Compound	Symmetry	System	observed	Method	Result
tetragonal Fe₂KP₂	I4/mmm	-	-	DFT (r2SCAN)	formation energy -0.48 eV per atom
tetragonal CuBiCs₂Cl₆	P4/mmm	-	-	HSEsol	formation energy -1.41 eV per atom
triclinic TaMnO₄	P1̄	-	-	r2SCAN+rVV10	formation energy -2.72 eV per atom
chalcopyrite zinc silicon diphosphide	I4̄2d	gap: HSE06, wavelength: 589, thickness: 500	refractive index = 3.06 (at 900 nm, in the basal plane, 300 K), size of the birefringence = 0.0065 (at 2066 nm, 77 K)	r2SCAN with independent particles and HSE06's gap, at long wavelengths	long-wave refractive index by independent particles 3.01; long-wave birefringence by independent particles 0.008
hexagonal AlMn₂V₂C₃	P6₃/mmc	-	-	DFT (PBEsol)	largest atomic moment 1.10 μB; magnetisation 0.00 T; size of the spin polarisation at Fermi level 0.0 %; lead of parallel spins over the best other order -44 meV per magnetic atom
Th2Ru5PdC2	P4/mmm	no spin	-	r2SCAN+rVV10	formation energy -0.28 eV per atom
monoclinic GaNaSeS	Cc	-	-	G0W0 with the Wannier-Mott model (from r2SCAN)	energy of the lowest direct exciton by G0W0 and the Bethe-Salpeter equation 3.79 eV
rhombohedral AlNaGe₂O₆	R3	-	-	DFT (r2SCAN)	formation energy -2.16 eV per atom
monoclinic Co₂BiF₉	C2	-	-	r2SCAN+U	shear modulus 19.6 GPa; Young's modulus 46 GPa
orthorhombic CoZn₃O₄	Pmn2₁	-	-	DFT (r2SCAN)	volume 11.8 Å³ per atom
tetragonal Cu₂ZnSnS₄ (copper zinc tin sulphide)	I4̄	-	-	DFT (r2SCAN)	mass that the first step takes up as O2 1.2 %
tetragonal MnLaSrO₄	I4mm	double counting: following, kelvin: 600	-	PBEsol+DMFT at 600 K	magnetic ions' share of the states at the poorer edge of that gap 59 %
orthorhombic Co₃O₄ (cobaltosic oxide)	Cmmm	-	Co3O4 (normal spinel, Fd-3m): ordered moment = 3.02 μB (for Co)	r2SCAN+U+rVV10	largest atomic moment 2.38 μB; magnetisation 0.00 T; size of the spin polarisation at Fermi level 0.0 %; lead of parallel spins over the best other order -5 meV per magnetic atom
Si2ON2	Cmc21	-	formation enthalpy = -925 kJ/mol (sinoite, 298.15 K)	DFT (r2SCAN)	formation energy -1.83 eV per atom
orthorhombic CaBeF₄ (calcium tetrafluoroberyllate)	Cmcm	-	-	r2SCAN0	net magnetic moment 0.00 μB per atom
Cs2Ni2(TeO3)3	R3m	-	-	r2SCAN+U	net magnetic moment 0.00 μB per atom
triclinic FeAuC₃N₃	P1̄	-	-	DFT (r2SCAN)	density 3.95 g/cm³; energy above competing phases 450 meV/atom; cohesive energy 5.25 eV/atom
tetragonal CdPt₄Mg₃	P4/mmm	-	-	DFT (r2SCAN)	formation energy -0.79 eV per atom
rhombohedral Al₃O₄Cl	R3̄	-	-	hybrid DFT (HSE06)	calculated band gap 5.37 eV
Li2MnVF6	R3	-	-	r2SCAN+U	net magnetic moment 0.00 μB per atom
orthorhombic HfCuKTe₂S	Cmcm	-	-	r2SCAN+rVV10	formation energy -1.07 eV per atom
orthorhombic Co₂Se₂ICl	Pmm2	-	-	r2SCAN+rVV10	density 5.66 g/cm³; energy above competing phases 103 meV/atom; cohesive energy 3.43 eV/atom; states at Fermi level 0.19 per eV per atom
hexagonal Tc₂TiBa₃O₉	P6₃/mmc	-	-	DFT (r2SCAN)	calculated least direct gap 1.21 eV
tetragonal GaPO₄ (gallium(III) phosphate)	I4₁/amd	-	GaPO4 (trigonal, P3121): formation enthalpy = -1413 kJ/mol, or -2.441 eV/atom	DFT (PBE)	formation energy -1.85 eV per atom
Ta4Os4Rh	I4/mmm	-	-	DFT (PBE)	formation energy -0.14 eV per atom
Cs2CoO3	Cmcm	element: Co	-	PBEsol+U+V (U and V by linear response)	largest moment of an atom by PBEsol+U+V 2.78 μB
AlSb	F-43m	-	cohesive energy = 160 kcal/mol	diffusion Monte Carlo on cohesion (with LDA's fixed nodes)	cohesive energy by diffusion Monte Carlo 3.35 eV per atom
trigonal Sc₄K₂O₇	P3̄1m	-	-	DFT (PBE)	net magnetic moment 0.00 μB per atom
rhombohedral KLaS₂ (potassium lanthanum sulfide)	R3̄m	-	KLaS2 (R-3m): band gap = 3.82 eV (doped, band edge in photoluminescence excitation)	DFT (PBE)	calculated band gap 2.69 eV
hexagonal RhMgAs	P6₃/mmc	-	-	DFT (r2SCAN)	net magnetic moment 0.00 μB per atom
trigonal PbCs₂F₆	P3̄m1	-	-	DFT (r2SCAN)	volume 19.9 Å³ per atom
NiS2O7	P21	-	-	DFT (PBE)	calculated least direct gap 1.69 eV